Computed values

formula; space group; measured; functional; result
NaO3Ta; Cmcm; NaO3Ta (orthorhombic perovskite, Pnma): formation enthalpy -1378 kJ/mol (powder, 298 K, oxide melt solution calorimetry with thermochemical cycle); r2SCAN; ΔHf -2.90 eV atom⁻¹
FrCuPuSe3; Cmcm; -; r²SCAN+rVV10; "me* (DOS) 7.3 m₀; effective conduction band density of states (300 K) 5e+20 per cm³; E(next same-spin CB) − E(lowest CB) 0.00 eV; effective mass of a hole (m*h) 2.4 m₀; hole density-of-states effective mass 3.8 m₀; valence-band effective DOS at room temperature 1.9e+20 per cm³"
C8H12ClNO2; Cc; -; r²SCAN+rVV10; "C 2p PDOS per atom integrated over occupied states 2.8; centroid of the occupied C 2p PDOS (E_VBM = 0) -4.24 eV; H 1s PDOS per atom integrated over occupied states 0.6; centroid of the occupied H 1s PDOS (E_VBM = 0) -5.45 eV; O 2p PDOS per atom integrated over occupied states 4.8; centroid of the occupied O 2p PDOS (E_VBM = 0) -3.33 eV"
CuGaHfRh; F-43m; -; r2SCAN; "free-carrier plasma frequency 4.54 eV; root-mean-square Fermi velocity 4.71 ×10⁵ m/s; interconnect figure of merit ρλ 11.4 ×10⁻¹⁶ Ω m²"
AlCo2Y; Pmma; -; r2SCAN; DOS at EF 0.64 per eV per atom
Ba5Bi4; Cmce; -; r²SCAN+rVV10; "me*[001] 0.84 m₀; electron mass parallel to the b-axis 1.3 m₀; electron effective mass along the a axis 2.7 m₀"
AgBa2In3Zn4; P-4m2; -; r2SCAN; "ε″ (interband, 0.5 eV) 73; ε″ (interband, 0.75 eV) 44; ε″ (interband, 1 eV) 34; ε″ (interband, 1.25 eV) 22; ε″ (interband, 1.5 eV) 20; ε″ (interband, 2 eV) 19"
Co2IPr2; P63/mmc; -; r²SCAN+rVV10; bulk elastic modulus 58 GPa